| crystal | symmetry | case | theory | volume [Å³ per atom] | experimental value |
|---|---|---|---|---|---|
| TiV<sub>4</sub>Si<sub>3</sub> | I4/mcm | - | SevenNet-0 (machine-learned potential) | 13.4 | - |
| ordered W<sub>0.5</sub>Mo<sub>0.5</sub>O<sub>3</sub> | P4/mmm | - | DFT-PBE | 13.9 | - |
| ZnSnN<sub>2</sub> | P-4m2 | - | PBE+D3 | 13.9 | - |
| antifluorite Rb2Se | Fm-3m | - | CHGNet 0.3.0 (machine-learned potential) | 44.4 | volume = 42.97 Å³/atom (diffraction) |
| PbZrO3 | P4mm | - | DFT (LDA) | 14.0 | PbZrO3 (Pbam): volume = 14.25 Å³/atom (300 K, diffraction) |
| 2H-AlP | - | - | PBE+D3(BJ) | 20.3 | - |
| Sr2OI2 | Ibam | +0.5% biaxial strain in the (100) plane | MACE-MPA-0 (machine-learned potential) | 33.0 | unstrained Sr2OI2 (Ibam): volume = 31.09 Å³/atom (173 K, diffraction) |
| VN | P-62m | - | DFT-PBE | 9.3 | VN (Fm-3m): volume = 8.79 Å³/atom (diffraction) |